[HSE06@PBE] GeC [P6₃/mmc, No. 194]: calculated band gap = 0.96 eV
[GGA-PBE] Li2AgAl [Fm-3m]: energy of formation = -0.16 eV/atom
[GGA-PBE] Cs₂FI [R3̄m, No. 166], at 4.5 GPa: lattice constant a = 4.399 Å, lattice constant c = 24.17 Å, density = 5.064 g/cm³, mean distance to the nearest neighbour = 3.109 Å, shortest distance from Cs to its first shell of neighbours = 2.951 Å, longest distance from Cs to its first shell of neighbours = 2.951 Å
[SCAN] ordered Sn₀.₅Si₀.₅SSe, isolated sheet, +1.2% biaxial strain in its plane (remark: doubtful): ionization energy = 6.06 eV
[MACE-MPA-0 (machine-learned potential)] ordered Hf₀.₂₅Zr₀.₇₅Se₂ [P4̄3m, No. 215], at 2 GPa: volume = 23.7 Å³/atom
[LDA] BaPbZr₂O₆ [P4/mmm, No. 123], -0.5% biaxial strain in the (001) plane: volume = 14.0 Å³/atom
[GGA-PBEsol] ordered GeS₀.₅Se₀.₅ [P4/mmm, No. 123]: lowest optical phonon at the zone centre (negative if imaginary) = -107.7 cm⁻¹
[LDA] fcc Cu, +1.6% biaxial strain in the (001) plane: volume = 11.2 Å³/atom; vs experiment: unstrained Cu (Fm-3m): volume = 11.60 Å³/atom (diffraction)
[GGA-PBE] Ba₂PtAuAs₂ [P6̄m2, No. 187], -0.75% biaxial strain in the (11-20) plane: volume = 27.1 Å³/atom
[HSE06@PBE] BiSbTe₃ [Cc, No. 9]: calculated smallest direct gap = 0.917 eV
[rev-vdW-DF2] Al₃B₅N₈ [Pmm2, No. 25], at 1 GPa: lattice constant a = 5.447 Å, lattice constant b = 6.080 Å, lattice constant c = 4.824 Å, density = 2.568 g/cm³, mean distance to the nearest neighbour = 1.518 Å, shortest distance from B to its first shell of neighbours = 1.387 Å
[GGA-PBE] Re₃B [Cmcm, No. 63], -2.4% uniaxial strain along [100]: density of states within about 0.2 eV of the Fermi level = 0.545 states/eV per atom, uniaxial stress, positive in tension = -11.34 GPa